Calculated properties

[PBE+D3(BJ)] TaSTe (space group R3m) (remark: without LO-TO splitting): highest optical phonon frequency at Γ = 338 cm^-1
[GFN1-xTB (tight binding)] BP (boron monophosphide) (space group P-6m2), +1% biaxial strain parallel to (0001) (remark: without LO-TO splitting): highest optical phonon frequency at Γ = 876 cm^-1 [expt.: unstrained BP (zinc blende, F-43m): highest zone-centre phonon = 794 cm⁻¹ (300 K, Raman scattering)]
[r2SCAN meta-GGA] ThP2C (space group R-3m), constrained to the ThB2C lattice (remark: without LO-TO splitting): highest optical phonon frequency at Γ = 1897 cm^-1
[PET-OMat-S (machine-learned potential)] VNb3C2 (space group P3m1), +1.2% shear, axes [0001] and [11-20] (remark: without LO-TO splitting): highest optical phonon frequency at Γ = 625 cm^-1
[r2SCAN meta-GGA] Zr2BiNaO6 (space group R3) (remark: without LO-TO splitting): highest optical phonon frequency at Γ = 775 cm^-1
[GFN1-xTB (tight binding)] GaN (gallium(III) nitride), +2.4% axial strain in the [1-100] direction (remark: without LO-TO splitting): highest optical phonon frequency at Γ = 458 cm^-1 [expt.: unstrained GaN (P63mc): highest zone-centre phonon = 692 cm⁻¹ (300 K, inelastic x-ray scattering)]
[RPBE] B20 CoGe (space group P213) (remark: without LO-TO splitting): highest optical phonon frequency at Γ = 286 cm^-1
[DFT (PBEsol)] HgMgS2 (space group P-4m2), -2.4% biaxial strain parallel to (001) (remark: without LO-TO splitting): highest optical phonon frequency at Γ = 349 cm^-1
[MACE-MPA-0 (machine-learned potential)] ScAlO3 (space group Imma) (remark: without LO-TO splitting): highest optical phonon frequency at Γ = 728 cm^-1
[rigid-ion Morse (force field)] Zn2MgO3 (space group I-4m2), biaxially strained by +2.4% in the (001) plane, cell otherwise fixed (remark: without LO-TO splitting): highest optical phonon frequency at Γ = 606 cm^-1
[PBE+D3(BJ)] rock-salt lanthanum monoarsenide (space group Fm-3m) (remark: without LO-TO splitting): highest optical phonon frequency at Γ = 131 cm^-1
[DFT (PBE)] ZrHf (space group P-6m2), +2% biaxial strain parallel to (0001) (remark: without LO-TO splitting): highest optical phonon frequency at Γ = 133 cm^-1
[DFT (PBEsol)] BiInTe3, sheet (remark: without LO-TO splitting): highest optical phonon frequency at Γ = 160 cm^-1
[DFT (PBE)] WTaS4, freestanding sheet (remark: without LO-TO splitting): highest optical phonon frequency at Γ = 388 cm^-1
[PET-OMat-S (machine-learned potential)] Ge3N2P2 (space group P21/m) (remark: without LO-TO splitting): highest optical phonon frequency at Γ = 808 cm^-1
[MACE-MPA-0 (machine-learned potential)] Zr2HfSe6 (space group I4/mmm) (remark: without LO-TO splitting): highest optical phonon frequency at Γ = 174 cm^-1